Computed values

| Crystal | Symmetry | Case | Method | Remark | Formation energy [eV per atom] | experiment |
|---|---|---|---|---|---|---|
| CdZn4O5 | I-4 | - | N12 | - | -1.36 | - |
| NbGa | I41/amd | - | r2SCAN meta-GGA | - | -0.40 | - |
| CoIrPt4Al8 | C2/m | - | optPBE-vdW | doubtful: it includes the strain energy of another functional's geometry | -0.93 | - |
| Sc3Zn4Si2 | P-62m | - | MACE-MPA-0 (machine-learned potential) | - | -0.55 | - |
| NiTa2S6 | C2/m | ultrathin sheet, 1-layer slab | r2SCAN+rVV10 | doubtful: it includes the strain energy of another functional's geometry | -0.99 | - |
| Hf3Ti3Ge2Si | P-62m | - | r2SCAN+SOC | - | -0.79 | - |
| CaIr2RhAl4 | R-3m | - | r2SCAN meta-GGA | - | -0.88 | - |
| ScTi3Co4Ni4 | Cm | - | DFT (PBEsol) | - | -0.37 | - |
| TaTiW2Mo2 | I4/mmm | - | DFT-LDA | doubtful: it includes the strain energy of another functional's geometry | -0.13 | - |
| HfZrCl8 | P2 | - | PET-OMat-S+D3(BJ) (machine-learned potential) | - | -2.13 | - |
| Au4Cu2LiZn2 | C2/m | - | r2SCAN+SOC | - | -0.23 | - |
| SrCaTi2O6 | I-42m | - | mBEEF | - | -3.43 | - |
| PdNiF2 | R-3m | - | BLYP | doubtful: it includes the strain energy of another functional's geometry | -1.03 | - |
| Pd2PtGe2 | Cmc2_1 | - | DFT (PBEsol) | - | -0.46 | - |
| In6AlP5Sb2 | R3m | - | optB88-vdW | doubtful: it includes the strain energy of another functional's geometry | -0.17 | - |
| LaB7C | P-6m2 | - | optPBE-vdW | - | 0.30 | - |
| Co4Hf2SiGe3 | Amm2 | - | N12 | - | -0.75 | - |
| LaNiGe | P6_3/mmc | - | DFT (PBEsol) | - | -0.72 | - |
| GaAl2P2Sb | I-4m2 | - | r2SCAN meta-GGA | - | -0.44 | - |
| Ta3V3Nb | R-3 | - | r2SCAN meta-GGA | - | 0.04 | - |
| MgMo4Ir5 | P4/mmm | - | HSE06 hybrid DFT | doubtful: it includes the strain energy of another functional's geometry | -0.34 | - |
| MgB2GeO6 | R-3 | - | SevenNet-l3i5 (machine-learned potential) | - | -2.27 | - |
| Pb5SnSe5S | Pm | - | DFT (PBEsol) | - | -0.52 | - |
| Pd4CuSn | C2/m | - | HSE06 hybrid DFT | doubtful: it includes the strain energy of another functional's geometry | -0.49 | - |
| Sn2Si4CGe5 | R3 | - | DFT (PBEsol) | - | 0.22 | - |
| CoO8Cl2 | R-3 | ultrathin sheet, 1-layer slab | HSE06 hybrid DFT | doubtful: it includes the strain energy of another functional's geometry | -0.16 | - |
| Ag2SeO4 | Fddd | - | r2SCAN meta-GGA | - | -0.54 | formation enthalpy = -421 kJ/mol |
| Ba4SiGeO8 | Pm | - | LAK | doubtful: it includes the strain energy of another functional's geometry | -2.96 | - |
| Y3Cu2Al | P4/mmm | - | r2SCAN+D3(BJ)-ATM | - | -0.31 | - |
| Co7Pd3 | P-6m2 | - | HSE06 hybrid DFT | - | -0.10 | - |
| SrGa2O4 | Fd-3m | - | DFT-LDA | doubtful: it includes the strain energy of another functional's geometry | -2.36 | - |
| FeCo3Ga2 | P-3m1 | - | DFT (PBEsol) | - | -0.26 | - |